Calculated properties

| Formula | Symmetry | Case | experiment | Method | Remark | Computed band gap [eV] |
|---|---|---|---|---|---|---|
| WCS | C2/m | at a pressure of 5 GPa | - | rev-vdW-DF2 | - | 0.00 |
| ZnB4Sn | Pmmm | at a pressure of 16 GPa | - | r2SCAN meta-GGA | - | 0.00 |
| W2Mo2S5Se3 | P3m1 | - | - | DFT-LDA | - | 0.29 |
| Cs2LiGaH4F2 | C2/m | +2% [001] uniaxial strain | - | GLLB-SC | - | 5.21 |
| LiBr | P6_3/mmc | - | LiBr (Fm-3m): band gap = 7.6 eV | GW (G0W0 from PBE) | - | 7.23 |
| LiCaAuAl | F-43m | - | - | DFT (PBEsol) | - | 0.00 |
| GeTeSe4 | Cmmm | at a pressure of 3 GPa | - | DFT (PBEsol) | - | 0.00 |
| 3C-SiC | F-43m | +2% axial strain along [001] at fixed cross-section | unstrained SiC (cubic, F-43m): band gap = 2.39 eV (300 K) | DFT (PBEsol) | - | 1.16 |
| HfSn3S3Se5 | Pm | (001)-plane biaxial strain: -1.5% | - | r2SCAN0 | doubtful: the step to a band edge, which was taken from another method's bands, may not hold here | 0.99 |
| NiAl4 | C2/m | at 5 GPa | - | DFT (PBE) | - | 0.00 |
| rock-salt PbTe | Fm-3m | - | band gap = 0.31 eV (direct) | HSE03 | - | 0.95 |
| hexagonal YAlO3 | - | - | - | HSE06@PBE | - | 5.42 |
| Ag2PdBr4 | P4/mmm | - | - | r2SCAN meta-GGA | - | 0.62 |
| γ′-Pt3Al | - | +3% [110] uniaxial strain | - | SCAN | - | 0.00 |
| GaAlAsSb | R3m | -1% [0001] uniaxial strain | - | DFT (PBEsol) | - | 0.42 |
| Pb5STe4 | I4/mmm | at a pressure of 1 GPa | - | DFT (PBE) | - | 0.42 |
| Au4In3Sn | Pmm2 | -3.6% [001] uniaxial strain | - | PBE+D3 | - | 0.00 |
| HfTa2 | Fd-3m | cell parameters taken from HfV2 | - | LDA+SOC | - | 0.00 |
| NaAgCl2 | P4/mmm | - | - | HSE06 hybrid DFT | - | 2.85 |
| Sc2PBr2Cl | Pmmm | - | - | DFT (PBE) | - | 0.00 |
| γ'-MoC | P63/mmc | on the lattice of MoN | unstrained MoC (NaCl type, Fm-3m): band gap = 0 eV (a metal, no gap) | DFT-LDA | - | 0.00 |
| HfZrO4 | P-4m2 | -1.5% [001] uniaxial strain | - | DFT (PBE) | - | 4.12 |
| Ba2FeTaO6 | Fm-3m | - | - | HSE06 hybrid DFT | - | 2.72 |
| In2SbF | - | 2D sheet | - | vdW-DF-C09 | - | 0.73 |
| cubic PbZrO3 | Pm-3m | - | - | HSE06 hybrid DFT | - | 3.46 |
| VTe2 | - | 2D sheet, cell parameters taken from MoTe2 | - | DFT-LDA | - | 0.00 |
| WMo2VS8 | Pmm2 | +4.5% (001) biaxial strain, out-of-plane dimension fixed | - | DFT-LDA | - | 0.00 |
| Sn3GeSe8 | P2/m | - | - | HSE06+D3(BJ) | - | 0.74 |
| YSc2GaN4 | I4/mmm | - | - | DFT (PBE) | - | 0.50 |
| InGaAlSb3 | P3m1 | +3.6% [11-20] uniaxial strain | - | PBEsol+D3(BJ)+SOC | - | 0.00 |
| Tl5RbCl5Br | Pmmm | (001)-plane biaxial strain: -2.4% | - | DFT (PBE) | - | 2.45 |
| Cd3In2SnO8 | Cm | (010)-plane biaxial strain: +1.6% | - | mBJ | - | 1.88 |